Calculated properties

r²SCAN predicts that Hf6Fe5Ni (space group Immm) has a highest spin moment in any atom-centred sphere of 1.26 μ_B.
r²SCAN+U predicts that MnTiSnO6 (space group P42nm) has a highest spin moment in any atom-centred sphere of 2.62 μ_B and an E(best non-AM order) − E(best AM order) of -7.0 meV per magnetic atom.
r²SCAN gives Ti3CrRu4 (space group P4/mmm) a highest spin moment in any atom-centred sphere of 2.56 μ_B.
r²SCAN gives Sc4FeIn3 (space group P4/mmm) a highest spin moment in any atom-centred sphere of 2.31 μ_B.
r²SCAN+rVV10 gives CrTe3 (space group P-1) a highest spin moment in any atom-centred sphere of 3.00 μ_B.
r²SCAN predicts that ZrCo2Ge2 (space group I4/mmm) has a highest spin moment in any atom-centred sphere of 0.80 μ_B.
r²SCAN+rVV10 gives FeNbTe5 (space group Cmcm) a highest spin moment in any atom-centred sphere of 2.54 μ_B and an E(best non-AM order) − E(best AM order) of -30 meV per magnetic atom.
r²SCAN+U gives FrFe2F6 (space group I41/amd) a highest spin moment in any atom-centred sphere of 3.82 μ_B, an average spin splitting in the highest 1 eV of occupied states of 0.070 eV, a mean spin splitting ⟨ΔE_s⟩ of the empty bands (lowest 1 eV) of 0.075 eV, a maximum spin polarisation of the current of 99 % and an E(best non-AM order) − E(best AM order) of 10 meV per magnetic atom.
r²SCAN+rVV10 predicts that ordered FeTe0.5Se0.5 (space group P4mm) has a highest spin moment in any atom-centred sphere of 3.08 μ_B and an E(best non-AM order) − E(best AM order) of -194 meV per magnetic atom.
r²SCAN+U+rVV10 gives NaTlMoCl6 (space group P-31c) a highest spin moment in any atom-centred sphere of 1.45 μ_B.
r²SCAN+U predicts that Gd3MoO7 (space group P212121) has a highest spin moment in any atom-centred sphere of 6.86 μ_B, an average spin splitting in the highest 1 eV of occupied states of 0.002 eV, a mean spin splitting ⟨ΔE_s⟩ of the empty bands (lowest 1 eV) of 0.003 eV and an E(best non-AM order) − E(best AM order) of 0.8 meV per magnetic atom.
r²SCAN predicts that Tl2Cu2PuS4 (space group C2/m) has a highest spin moment in any atom-centred sphere of 4.20 μ_B.
r²SCAN+U predicts that Sr2NiWO6 (space group C2/m) has a highest spin moment in any atom-centred sphere of 1.71 μ_B. As measured, Sr2NiWO6 (tetragonal B-site ordered double perovskite, I4/m) has an ordered moment of 1.9 μB (for Ni, 1.5 K, neutron powder diffraction).
r²SCAN+U gives Sr3MnNb2O9 (space group P-3m1) a highest spin moment in any atom-centred sphere of 4.14 μ_B.
r²SCAN+U gives Mn3F10 (space group P-1) a highest spin moment in any atom-centred sphere of 3.30 μ_B.
r²SCAN+U gives Li2TiV2O6 (space group P-1) a highest spin moment in any atom-centred sphere of 1.47 μ_B.
r²SCAN predicts that La3FeAl3Si2 (space group P-62m) has a highest spin moment in any atom-centred sphere of 2.50 μ_B.
r²SCAN+U+rVV10 gives Fe2SbCl8 (space group C2/m) a highest spin moment in any atom-centred sphere of 3.59 μ_B.
r²SCAN gives Ti3In2Al (space group P4/mmm) a highest spin moment in any atom-centred sphere of 1.06 μ_B.
r²SCAN gives ZrCo (space group Pnma) a highest spin moment in any atom-centred sphere of 0.89 μ_B and an E(best non-AM order) − E(best AM order) of -31 meV per magnetic atom.
r²SCAN+U gives clinopyroxene CoGeO3 a highest spin moment in any atom-centred sphere of 2.62 μ_B. As measured, CoGeO3 (C2/c) has an ordered moment of 2.86 μB (single crystal, for Co, 3 K, single-crystal neutron diffraction).
r²SCAN predicts that Ca2MnRh2 (space group Immm) has a highest spin moment in any atom-centred sphere of 3.89 μ_B.
r²SCAN predicts that Mo2Fe5SiB2 (space group P4/mbm) has a highest spin moment in any atom-centred sphere of 1.16 μ_B and an E(best non-AM order) − E(best AM order) of -35 meV per magnetic atom.
r²SCAN+U+rVV10 predicts that RbCo2Cl6 (space group C2/c) has a highest spin moment in any atom-centred sphere of 2.64 μ_B, an average spin splitting in the highest 1 eV of occupied states of 0.025 eV, a mean spin splitting ⟨ΔE_s⟩ of the empty bands (lowest 1 eV) of 0.031 eV and an E(best non-AM order) − E(best AM order) of 8.6 meV per magnetic atom.
r²SCAN predicts that Mg2CrRh9 (space group P4/mmm) has a highest spin moment in any atom-centred sphere of 2.59 μ_B.
r²SCAN gives Yb2Mn12P7 (space group P-6) a highest spin moment in any atom-centred sphere of 3.73 μ_B.
r²SCAN gives K4IrO5 (space group I4) a highest spin moment in any atom-centred sphere of 1.02 μ_B.
r²SCAN gives CrAlGe (space group Fdd2) a highest spin moment in any atom-centred sphere of 2.72 μ_B, an average spin splitting in the highest 1 eV of occupied states of 0.101 eV, a mean spin splitting ⟨ΔE_s⟩ of the empty bands (lowest 1 eV) of 0.078 eV, a maximum spin polarisation of the current of 7 % and an E(best non-AM order) − E(best AM order) of 65 meV per magnetic atom.
r²SCAN gives Cs2NaCrH6 (space group P-3m1) a highest spin moment in any atom-centred sphere of 2.18 μ_B.
r²SCAN gives BaCo2N2 (space group I4/mcm) a highest spin moment in any atom-centred sphere of 0.53 μ_B.
r²SCAN predicts that FeIr2 (space group I4/mmm) has a highest spin moment in any atom-centred sphere of 3.00 μ_B.
r²SCAN+U+rVV10 predicts that K2MnSnBr6 (space group R-3) has a highest spin moment in any atom-centred sphere of 4.54 μ_B.